Computed values

ordered Ga₀.₅Al₀.₅N in P3m1, trigonal by PBE0@PBE → computed energy band gap 4.55 eV
rock-salt PbSe in Fm-3m by GW (G0W0@PBE) → computed energy band gap 0.73 eV; vs expt.: band gap 0.27 eV (cubic, 300 K)
Sr₂ZrTiO₆ in Fm3̄m, cubic by GGA-PBE → computed energy band gap 2.39 eV
SnNCl in P3m1, trigonal, -3% uniaxial strain along [1-100] by GW (G0W0@PBE) → computed energy band gap 1.85 eV
indium monosulfide (InS), ultrathin sheet by HSE06@PBE → computed energy band gap 2.76 eV
ordered Cd₀.₅Zn₀.₅Se in P4̄m2, tetragonal by TASK → computed energy band gap 2.31 eV; vs expt.: Cd0.5Zn0.5Se (alloy, F-43m): band gap 2.1 eV (experimental value quoted from Adachi's 2009 compilation)
SrIrO3 in Pm-3m, on the lattice of SrCoO3 by GGA-PBEsol → computed energy band gap 0.00 eV; vs expt.: unstrained SrIrO3 (Pnma): band gap 0 eV (a metal, no gap)
SnHfO₄ in Cmmm, orthorhombic, on the lattice of SnGeO4 by DFT-LDA → computed energy band gap 3.19 eV
ordered Hf₀.₅Ti₀.₅O₂ in P4̄m2, tetragonal by GW (G0W0@LDA) → computed energy band gap 3.94 eV; vs expt.: Hf0.5Ti0.5O2 (orthorhombic, Pbcn): optical gap 3.42 eV (film, annealed, indirect allowed transition, XPS Hf:Ti 0.38:0.62, optical absorption)
CsAg₃O₂ in P3̄m1, trigonal, -1.6% biaxial strain in the (0001) plane by HSE06@PBE → computed energy band gap 2.52 eV
Rb₂SeCl₃I₃ in R3m, rhombohedral, at 4 GPa by r2SCAN meta-GGA → computed energy band gap 1.00 eV
Pb₂ZrSiO₆ in Amm2, orthorhombic by HSE06@PBE → computed energy band gap 3.28 eV
LiTa₃O₈ in Pmmn, orthorhombic by GGA-PBEsol → computed energy band gap 3.02 eV
Ti₂TaMoAl₁₂ in P4/mmm, tetragonal, +4.5% shear strain between [110] and [001] by DFT-LDA → computed energy band gap 0.00 eV
Li₂TaNbS₆ in R3, rhombohedral, +1% biaxial strain in the (0001) plane by GGA-PBE → computed energy band gap 0.89 eV
ZnTe in F-43m, +1.5% biaxial strain in the (110) plane by WC → computed energy band gap 1.00 eV; vs expt.: unstrained ZnTe (zincblende, F-43m): band gap 2.28 eV (300 K)
Mg3As2 in Pn-3m, +0.8% biaxial strain in the (001) plane by PBE0 → computed energy band gap 2.06 eV; vs expt.: unstrained Mg3As2 (cubic, Ia-3): band gap 2.6 eV
lead selenite (PbSeO₃), ultrathin sheet, +3% biaxial strain in its plane by GGA-PBEsol → computed energy band gap 3.58 eV
CsBiRe₂O₈ in P3̄m1, trigonal, +1.5% biaxial strain in the (0001) plane by r2SCAN meta-GGA → computed energy band gap 0.00 eV
Ge₂N₂O in Imm2, orthorhombic by GGA-PBEsol → computed energy band gap 2.42 eV
Mn5Si3-type Zr₅Si₃ by GGA-PBEsol → computed energy band gap 0.00 eV; vs expt.: band gap 0 eV (a metal, no gap)
Li₂HfWO₆ in R3, rhombohedral, on the lattice of Li2TiWO6 by HSEsol → computed energy band gap 4.51 eV
InNbS3, sheet by r2SCAN meta-GGA → computed energy band gap 0.00 eV
Pb₂SnSe₂Te in P3m1, trigonal, at 1.5 GPa by HSE06@PBE → computed energy band gap 0.45 eV